Computed values

[LDA] rhombohedral ordered PbSe0.5Te0.5 (space group No. 166), +2% isotropic strain within the (0001) plane: computed energy band gap = 0.3 eV; vs expt.: unstrained PbSe0.5Te0.5 (alloy, Fm-3m): band gap = 0.3 eV (300 K, optical gap)
[PBE] rhombohedral O3ScY (space group No. 167), at 2.5 GPa: volumetric strain = -2.149 %
[PW91] L10 FeNi: near-Fermi-level density of states (DOS, window half-width ≈ 0.2 eV) = 0.627 states/eV per atom, average electron speed at the Fermi level = 4.643 10⁵ m/s, spin polarization P close to the Fermi level = -31.31 %, largest local spin magnetic moment μ_spin = 2.577 Bohr magnetons; vs expt.: Fe0.5Ni0.5 (alloy, Fm-3m): ordered moment = 2.6 μB (for Fe, neutron diffraction and magnetometry)
[PBE] LiBaAs (space group P-6m2): mean atomic volume = 28 Å3/atom
[PBE] orthorhombic MnPtSr (space group No. 26): E_form = -0.4 eV per atom
[PBEsol] orthorhombic CCr4N3 (space group No. 47): total magnetic moment per atom = 0.8 μB per atom
[HSE06+D3(BJ)-ATM] tetragonal LaNaO6Zr2 (space group No. 123): computed energy band gap = 4.6 eV
[PET-OMAD-S (machine-learned potential)] monoclinic Al3N7Sc2Y2 (space group No. 8) (remark: without LO-TO splitting): ω_max(Γ) = 731 1/cm